formula, symmetry, case, expt., theory, remark, result
Sc₄YN₅, C2/m, "neutral yttrium vacancy (V_Y), 50-atom cell, from the pure elements", -, PBE, -, E_f 8.18 eV
NbMoN2, Pmm2, "C substituting for N (next to 2 Mo and 4 Nb), 6.25% C", -, PBEsol, -, lattice parameter a 2.829 Å; cell parameter along the b axis 2.894 Å; c lattice constant 5.013 Å; average distance from the dopant site to its 6 nearest neighbors 2.193 Å; volume change per atom 0.214 %
aluminum nitride, -, "thin film exposing the (110) face, about 11 Å thick, with In for the outermost Al", -, PBEsol, -, average distance from each atom to its closest neighbor 1.908 Å; geometric thickness (center to center of the outermost atoms) 9.703 Å; nearest-neighbor distance between a substituted site and the rest of the film 2.053 Å
CaCo2P2, I4/mmm, "(100) surface, 5.8 Å film", -, revPBE, doubtful: it includes the strain energy of another functional's geometry, surface formation energy 1.39 J/m^2
Al, Fm-3m, -, volume = 16.41 Å³/atom (diffraction), EAM (force field), -, volume per atom 16.6 Å^3/atom
Mg₃Zn₂CdTe₆, Cm, -, -, PBEsol, -, calculated electronic band gap 1.31 eV
(100)-oriented tin antimonide surface, P4/mmm, 9.3 Å film, -, PET-OMat-S (machine-learned potential), -, surface formation energy 0.26 J/m^2
In₂Ga₂AlP₅, R3m, -, -, PET-OMat-S+D3(BJ) (machine-learned potential), -, lowest optical phonon frequency at Γ (imaginary shown as negative) 40.70 1/cm